When monoclinic Ga$_2$Al$_3$O$_8$ (space group C2/m) is calculated with MACE-MPA-0 (machine-learned potential), the volume is 10 Å³ per atom.
We ran r²SCAN on rhombohedral CdPbO$_3$ (space group R$\bar{3}$) and found that its volume is 14 Å³ per atom.
We ran PET-OMat-S (machine-learned potential) on tetragonal Ni$_6$AgBi (space group P4/mmm) and found that its volume is 13 Å³ per atom.
When monoclinic ordered Hf$_{0.5}$Ti$_{0.5}$NbCoSi$_2$ (space group Cm) is calculated with HSE06, the volume is 14 Å³ per atom.
We ran r²SCAN on Ca6Zn5Sn (space group Immm) and found that its volume is 25 Å³ per atom.
When tetragonal ScPd$_2$Cu (space group I4/mmm) is calculated with PBEsol, the volume is 15 Å³ per atom.
When rhombohedral ordered IrSbTe$_{0.25}$S$_{0.75}$ (space group R3) is calculated with MACE-MPA-0+D3(BJ) (machine-learned potential), the volume is 19 Å³ per atom.
We ran r²SCAN on orthorhombic Pd$_4$BiAs$_3$ (space group Imm2) and found that its volume is 18 Å³ per atom.
We ran PBEsol on Cs3SnSb3 (space group Cm) (remark: doubtful: it relaxed to a cell whose proportions differ from the given one's by over 8%) and found that its volume is 43 Å³ per atom.
When CuAg2O (space group C2/m) is calculated with BEEF-vdW, the volume is 15 Å³ per atom.
When tetragonal NbV$_4$Mn$_5$ (space group P4/mmm) is calculated with PBEsol, the volume is 12 Å³ per atom.
We ran PBEsol on Sr2Ti2AsSbOF2 (space group I4mm) and found that its volume is 18 Å³ per atom.
When ZnPbS2 (space group P4/mmm) is calculated with PBEsol, the volume is 21 Å³ per atom.
We ran r²SCAN on NdAl2Ge2 (space group P-3m1, #164) and found that its volume is 22 Å³ per atom. In the lab, it shows a volume of 21.57 Å³/atom (diffraction).
We ran r²SCAN on CsCl-type TiCo and found that its volume is 13 Å³ per atom.
We ran r2SCAN+SOC on orthorhombic Nb$_2$VW$_9$ (space group Immm) and found that its volume is 16 Å³ per atom.
When tetragonal Zr$_2$Ga (space group I4/mcm) is calculated with TM, the volume is 20 Å³ per atom. As measured, it has a volume of 20.39 Å³/atom (diffraction).
When β-ThSi$_2$ is calculated with GAM, the volume is 19 Å³ per atom. Measurements on ThSi2 (P6/mmm) find a volume of 20.38 Å³/atom (diffraction).
We ran PBEsol on orthorhombic ordered Al$_{0.75}$Ga$_{0.25}$Sb$_{0.5}$As$_{0.5}$ (space group Amm2) and found that its volume is 27 Å³ per atom.
We ran PBEsol on hexagonal Li$_2$CO$_3$ (space group P6$_3$/mmc) and found that its volume is 9 Å³ per atom. Experimentally, Li2CO3 (C2/c) has a volume of 9.74 Å³/atom (diffraction).
We ran PBEsol on monoclinic CaFeO$_2$Cl (space group C2/m) (remark: not the ground state) and found that its volume is 16 Å³ per atom. As measured, it has a volume of 16.21 Å³/atom (diffraction).
We ran r2SCAN+rVV10 on trigonal BaV$_2$CoO$_8$ (space group P$\bar{3}$) and found that its volume is 14 Å³ per atom.
When orthorhombic CaAgAu$_3$P$_2$ (space group Amm2) is calculated with PBEsol, the volume is 18 Å³ per atom.
When ZnHfN2 (space group P3m1) is calculated with r2SCAN+rVV10, the volume is 12 Å³ per atom.
When orthorhombic Sr$_2$CuO$_2$F$_2$ (space group Fmmm) is calculated with r²SCAN, the volume is 14 Å³ per atom.
We ran PET-MAD-S 1.6 (machine-learned potential) on BaPd2SnSb (space group P4/nmm) and found that its volume is 24 Å³ per atom.
We ran HSE06 on orthorhombic ordered Sn$_{0.5}$Ge$_{0.5}$O$_2$ (space group Pmmm) and found that its volume is 11 Å³ per atom.
When rhombohedral Ba$_2$Bi$_2$NiTe$_2$O$_{12}$ (space group R$\bar{3}$) is calculated with HSE06, the volume is 14 Å³ per atom.
When monoclinic CsGaH$_2$ (space group P2$_1$/m) is calculated with HSE06, the volume is 23 Å³ per atom.
When Tl2SnF2Br4 (space group C2/m) is calculated with rev-vdW-DF2, the volume is 28 Å³ per atom.
When trigonal Sn$_2$NiF$_6$ (space group P$\bar{3}$) is calculated with rVV10, the volume is 14 Å³ per atom.
We ran PBEsol on FePt3 (space group I4/mmm) and found that its volume is 14 Å³ per atom. Experimentally, FePt3 (Pm-3m) has a volume of 14.42 Å³/atom (diffraction).